{"formula": "B6N5P", "sg": "Cm", "xc": "GFN1-xTB (tight binding)", "remark": "without LO-TO splitting", "highest phonon wavenumber at q = 0 (without LO–TO splitting) [cm-1]": 1093}
{"formula": "rock-salt lithium chloride", "case": "uniaxial [111] strain of -2%", "xc": "GGA-PBE", "remark": "without LO-TO splitting", "highest phonon wavenumber at q = 0 (without LO–TO splitting) [cm-1]": 187, "lab value": "LiCl (Fm-3m): highest zone-centre phonon = 201 cm⁻¹ (film, far-infrared transmission)"}
{"formula": "monoclinic Pb4S2SeTe", "sg": "P2/m, monoclinic", "xc": "GGA-PBE", "remark": "without LO-TO splitting", "highest phonon wavenumber at q = 0 (without LO–TO splitting) [cm-1]": 170}
{"formula": "trigonal CoPt2Ni2Si4", "sg": "P3m1, trigonal", "xc": "SevenNet-0 (machine-learned potential)", "remark": "without LO-TO splitting", "highest phonon wavenumber at q = 0 (without LO–TO splitting) [cm-1]": 414}
{"formula": "ice VIII (water)", "case": "+1% isotropic strain within the (001) plane", "xc": "PBE+D3(BJ)", "remark": "without LO-TO splitting", "highest phonon wavenumber at q = 0 (without LO–TO splitting) [cm-1]": 3452, "lab value": "unstrained H2O (I41/amd): highest zone-centre phonon = 3477 cm⁻¹ (powder, 100 K, Raman scattering)"}
{"formula": "tetragonal BaSrO2", "sg": "P4/mmm, tetragonal", "xc": "GGA-PBE", "remark": "without LO-TO splitting", "highest phonon wavenumber at q = 0 (without LO–TO splitting) [cm-1]": 281}
{"formula": "tetragonal lithium indium diselenide (LiInSe2)", "sg": "P-4m2, tetragonal", "xc": "GGA-PBEsol", "remark": "without LO-TO splitting", "highest phonon wavenumber at q = 0 (without LO–TO splitting) [cm-1]": 357}
{"formula": "trigonal CdZnO2", "sg": "P3m1, trigonal", "xc": "GGA-PBEsol", "remark": "without LO-TO splitting", "highest phonon wavenumber at q = 0 (without LO–TO splitting) [cm-1]": 536}
{"formula": "trigonal WMoO4", "sg": "P-3m1, trigonal", "xc": "PET-MAD-S 1.6+D3(BJ) (machine-learned potential)", "remark": "without LO-TO splitting", "highest phonon wavenumber at q = 0 (without LO–TO splitting) [cm-1]": 792}
{"formula": "wurtzite cadmium sulfide", "sg": "P6_3mc, hexagonal", "xc": "GGA-PBEsol", "remark": "without LO-TO splitting", "highest phonon wavenumber at q = 0 (without LO–TO splitting) [cm-1]": 297, "lab value": "CdS (F-43m): highest zone-centre phonon = 246 cm⁻¹ (film, 4.1 nm, 100 K, in situ resonant Raman)"}
{"formula": "trigonal AuInSn2", "sg": "P-3m1, trigonal", "xc": "PET-OMat-S (machine-learned potential)", "remark": "without LO-TO splitting", "highest phonon wavenumber at q = 0 (without LO–TO splitting) [cm-1]": 127}
{"formula": "Pt2Si", "sg": "I4/mmm", "xc": "GGA-PBE", "remark": "without LO-TO splitting", "highest phonon wavenumber at q = 0 (without LO–TO splitting) [cm-1]": 331}
{"formula": "trigonal GaAlN2", "sg": "P3m1, trigonal", "case": "uniaxial [0001] strain of +2%", "xc": "GGA-PBEsol", "remark": "without LO-TO splitting", "highest phonon wavenumber at q = 0 (without LO–TO splitting) [cm-1]": 679}
{"formula": "LaAu3SiAl", "sg": "P2/m", "xc": "PET-OMat-S (machine-learned potential)", "remark": "without LO-TO splitting", "highest phonon wavenumber at q = 0 (without LO–TO splitting) [cm-1]": 327}
{"formula": "tetragonal FeAg", "sg": "P4/mmm, tetragonal", "case": "at the lattice parameters of FePt", "xc": "GGA-PBE", "remark": "without LO-TO splitting", "highest phonon wavenumber at q = 0 (without LO–TO splitting) [cm-1]": 253}
{"formula": "rhombohedral Sb3As", "sg": "R-3m, rhombohedral", "case": "+3% isotropic strain within the (0001) plane", "xc": "GGA-PBE", "remark": "without LO-TO splitting", "highest phonon wavenumber at q = 0 (without LO–TO splitting) [cm-1]": 165}
{"formula": "B2 cobalt aluminide", "sg": "Pm-3m, cubic", "xc": "PET-OMat-S (machine-learned potential)", "remark": "without LO-TO splitting", "highest phonon wavenumber at q = 0 (without LO–TO splitting) [cm-1]": 326}
{"formula": "tetragonal Fe4SbAs", "sg": "P4mm, tetragonal", "xc": "PET-OMat-S (machine-learned potential)", "remark": "without LO-TO splitting", "highest phonon wavenumber at q = 0 (without LO–TO splitting) [cm-1]": 252}
{"formula": "trigonal GeSi3", "sg": "P3m1, trigonal", "case": "uniaxial [0001] strain of -1.6%", "xc": "GGA-PBE", "remark": "without LO-TO splitting", "highest phonon wavenumber at q = 0 (without LO–TO splitting) [cm-1]": 484, "lab value": "Si0.75Ge0.25 (diamond-type random alloy, Fd-3m): highest zone-centre phonon = 502 cm⁻¹ (film, 300 K, Raman scattering)"}
{"formula": "zinc-blende ZnS", "sg": "F-43m, cubic", "case": "-1.5% isotropic strain within the (001) plane", "xc": "Stillinger-Weber (force field)", "remark": "without LO-TO splitting", "highest phonon wavenumber at q = 0 (without LO–TO splitting) [cm-1]": 478, "lab value": "unstrained ZnS (F-43m): highest zone-centre phonon = 277 cm⁻¹ (Raman scattering at room temperature)"}
{"formula": "orthorhombic WMo6", "sg": "Fmmm, orthorhombic", "xc": "PET-MAD-S 1.6 (machine-learned potential)", "remark": "without LO-TO splitting", "highest phonon wavenumber at q = 0 (without LO–TO splitting) [cm-1]": 216}
{"formula": "ThRu2Ge2", "sg": "I4/mmm", "case": "+1.6% uniaxial strain along [110], other dimensions held", "xc": "GGA-PBEsol", "remark": "without LO-TO splitting", "highest phonon wavenumber at q = 0 (without LO–TO splitting) [cm-1]": 285}
{"formula": "monoclinic Ti3PtAl4", "sg": "Pm, monoclinic", "xc": "PET-OMAD-S (machine-learned potential)", "remark": "without LO-TO splitting", "highest phonon wavenumber at q = 0 (without LO–TO splitting) [cm-1]": 374}
{"formula": "Cu2InAlO4", "sg": "P2/m", "xc": "GGA-PBEsol", "remark": "without LO-TO splitting", "highest phonon wavenumber at q = 0 (without LO–TO splitting) [cm-1]": 702}
{"formula": "Ta2ZrCN2", "sg": "Pm", "xc": "MACE-MPA-0 (machine-learned potential)", "remark": "without LO-TO splitting", "highest phonon wavenumber at q = 0 (without LO–TO splitting) [cm-1]": 544}
{"formula": "hexagonal Fe2SeS", "sg": "P-6m2, hexagonal", "case": "at the lattice parameters of Ti2SeS", "xc": "GGA-PBEsol", "remark": "without LO-TO splitting", "highest phonon wavenumber at q = 0 (without LO–TO splitting) [cm-1]": 227}
{"formula": "sphalerite zinc selenide", "xc": "GGA-PBEsol", "remark": "without LO-TO splitting", "highest phonon wavenumber at q = 0 (without LO–TO splitting) [cm-1]": 210, "lab value": "highest zone-centre phonon = 205 cm⁻¹ (zinc blende, powder, 300 K, Raman scattering)"}
{"formula": "rhombohedral AgCuPdSn", "sg": "R3m, rhombohedral", "xc": "PET-OMat-S (machine-learned potential)", "remark": "without LO-TO splitting", "highest phonon wavenumber at q = 0 (without LO–TO splitting) [cm-1]": 181}
{"formula": "orthorhombic iron diphosphide (FeP2)", "sg": "Pnnm, orthorhombic", "case": "at the lattice parameters of FeAs2", "xc": "PET-OMat-S (machine-learned potential)", "remark": "without LO-TO splitting", "highest phonon wavenumber at q = 0 (without LO–TO splitting) [cm-1]": 391}
{"formula": "HfSTe", "case": "sheet, -0.5% biaxial strain in its plane", "xc": "GGA-PBEsol", "remark": "without LO-TO splitting", "highest phonon wavenumber at q = 0 (without LO–TO splitting) [cm-1]": 299}
{"formula": "NiAs-type PtSb", "sg": "P6_3/mmc, hexagonal", "case": "+2% isotropic strain within the (11-20) plane", "xc": "PET-OMAD-S (machine-learned potential)", "remark": "without LO-TO splitting", "highest phonon wavenumber at q = 0 (without LO–TO splitting) [cm-1]": 160}
{"formula": "In3AlN4", "sg": "P-43m", "case": "on the lattice of Ga3AlN4", "xc": "GGA-PBEsol", "remark": "without LO-TO splitting", "highest phonon wavenumber at q = 0 (without LO–TO splitting) [cm-1]": 886}